A two-dimensional structure of orthorhombic lead tin sulfide PbSnS2 [Amm2] (layer number N = 1) was studied in rVV10 (remark: doubtful), where its conduction band minimum below the vacuum level equals 2.81 eV.
Within MACE-MPA-0 (machine-learned potential), trigonal Pt4CoRu2Ge2Si2 [P3m1] is found to have a formation energy per atom of -0.24 eV per atom.
Within DFT-PBE, a neutral Sc monovacancy in cubic ScLiSn intermetallic [F-43m] (calculated in a cell of 24 atoms) is found to have a N(E) within ~0.4 eV of EF of 0.399 states/eV per atom.
orthorhombic AlGaAsSb [Pmm2] was studied in HSE06@PBE, where its computed largest Eg near the Fermi energy equals 0.641 eV and its computed HOMO-LUMO energy gap ΔEHL equals 0.641 eV.
Within HSE06@PBE, O on the N site (site 2 of 3) in rhombohedral B6N5P [R3] (1/20 substitution) is found to have a computed largest Eg near the Fermi energy of 2.966 eV, a computed HOMO-LUMO energy gap ΔEHL of 1.942 eV, a cell spin magnetic moment of 1 Bohr magnetons and a maximum atom-resolved spin moment of 0.164 Bohr magnetons.
Within DFT-PBE, bcc Fe(001) surface (7.0 Å thick layer) is found to have a magnetic moment of 2.64 Bohr magnetons per atom.
Within revTPSS, c-BN(110) surface (3.8 Å thick layer) is found to have a valence band maximum below the vacuum level of 6.30 eV.
N on the O site in rhombohedral magnesium zinc oxide MgZnO2 [R-3m] (1/14 substitution) was studied in DFT-PBEsol, where its cell spin magnetic moment equals 1 Bohr magnetons and its maximum atom-resolved spin moment equals 0.370 Bohr magnetons.
Within PBE+D3(BJ), a two-dimensional structure of monoclinic Sn2SSe3 [Pm] (layer number N = 1) (remark: doubtful) is found to have a valence band maximum below the vacuum level of 6.10 eV.
Within PBE+D3(BJ), a two-dimensional structure of trigonal InCuP2Se6 [P-31c] (thickness of 2 layers) is found to have an average nearest-neighbor distance of 2.282 Å, a thickness between the outermost atoms of 10.09 Å and an average spacing between neighboring layers of 6.413 Å.
Within DFT-PBE, trigonal In2NP(11-20) surface [P3m1] (7.8 Å thick layer) is found to have a valence band maximum below the vacuum level of 5.26 eV.
Bi on the Se site (next to 1 Pt and 2 Sn) in monoclinic tin platinum selenide SnPtSe4 [P2/m] (1/16 substitution) was studied in rev-vdW-DF2, where its substitutional energy equals 0.96 eV.
The (010) surface of ZrTiO4 [P21212] (10.3 Å film) was studied in DFT-PBEsol (remark: doubtful: it includes the strain energy of another functional's geometry), where its surface energy equals 1.23 J m-2.
Within DFT-PBEsol, a neutral Se antisite on the S site (site 3 of 4) in monoclinic Zn4MgS4Se [Cm] (calculated in a cell of 30 atoms) is found to have an average outward relaxation of the first-neighbor shell around the defect of 0.088 Å and a maximum change in position of a host atom of 0.091 Å.
The (100) surface of PdNiGeSi [Pmn21] (6.7 Å film) was studied in DFT-PBE, where its average nearest-neighbor distance equals 2.335 Å, its distance between the top and bottom atomic planes of the slab equals 5.000 Å and its shortest interatomic contact equals 2.216 Å.
Within GFN1-xTB (tight binding), As substituting for Sn in SnGe5Si2 [P3m1] (1 in 4) is found to have a N(E) within ~0.4 eV of EF of 0.154 states/eV per atom.
Within optB88-vdW, a two-dimensional structure of rhombohedral InBiSe2Te [R3m] (layer number N = 1) (remark: doubtful) is found to have a conduction band minimum below the vacuum level of 5.09 eV.
Within DFT-PBEsol, trigonal chromium manganese telluride CrMnTe2 [P-3m1] is found to have a volume of 21.0 Å³/atom.
A neutral Ge antisite on the In site (site 2 of 3) in trigonal GeIn3SbSe7 [P3m1] (36-atom host supercell, chemical potentials taken from the elemental phases) was studied in TPSS (remark: doubtful: it includes the strain energy of another functional's geometry), where its ΔEf equals 1.13 eV.
Within DFT-PBEsol, a (010)-oriented surface of orthorhombic NbW intermetallic [Cmme] (4.6 Å thick layer) is found to have a N(E) within ~0.2 eV of EF of 1.198 states/eV per atom.
rhombohedral Zr2CN [R-3m] was studied in DFT-PBE, where its N(E) within ~0.2 eV of EF equals 0.258 states/eV per atom and its mean Fermi velocity ⟨vF⟩ equals 8.029 10⁵ m/s.
Within AM05, CaF2-type CoSi2(111) surface (12.3 Å thick layer) is found to have a N(E) within ~0.2 eV of EF of 0.515 states/eV per atom.
hexagonal rhodium germanide RhGe(11-20) surface [P6_3mc] (5.6 Å thick layer) was studied in DFT-PBE, where its surface energy equals 0.48 J m-2.
monoclinic yttrium gallium aluminum nitride YGaAlN3 [P2_1] was studied in DFT-PBEsol, where its average distance from Y to its 4 nearest neighbors equals 2.288 Å.
trigonal rubidium palladium carbide Rb2PdC2(11-20) surface [P-3m1] (8.2 Å thick layer) was studied in DFT-PBE, where its conduction band minimum below the vacuum level equals 1.91 eV.
In the lab, TiO2 (rutile, P42/mnm) shows a mean surface energy of 2.2 J/m² (calorimetry). Within SevenNet-0 (machine-learned potential), the (001) surface of TiO2-II [Pbcn] (7.4 Å film) is found to have a surface energy of 1.02 J m-2.
A neutral N interstitial in tetragonal Hf5CN4 [I4/m] (30-atom host supercell, chemical potentials taken from the elemental phases) was studied in PW91 (remark: doubtful: it includes the strain energy of another functional's geometry), where its ΔEf equals 2.57 eV.
P on the Ge site in tetragonal Sn2CGe [P-4m2] (1/8 substitution) was studied in PBE+D3, where its N(E) within ~0.4 eV of EF equals 0.174 states/eV per atom.
Within WC, a (111) slab of Pt (approximately 14 Å thick, with Au on the outermost Pt sites) is found to have a work function of 5.43 eV.
orthorhombic silver gallium bromide AgGaBr4 [Cmcm] was studied in DFT (LDA) (remark: doubtful), where its orientationally averaged effective hole mass (harmonic average) equals 1.772 m0.
hexagonal NiAl intermetallic [P6/mmm] was studied in DFT-PBE, where its N(E) within ~0.2 eV of EF equals 0.371 states/eV per atom.
Experiment gives IrTe2 (C2) a volume of 23.77 Å³/atom (100 K, diffraction). Within DFT-PBE, cubic iridium telluride IrTe2 [Pa-3] is found to have a volume of 23.3 Å³/atom.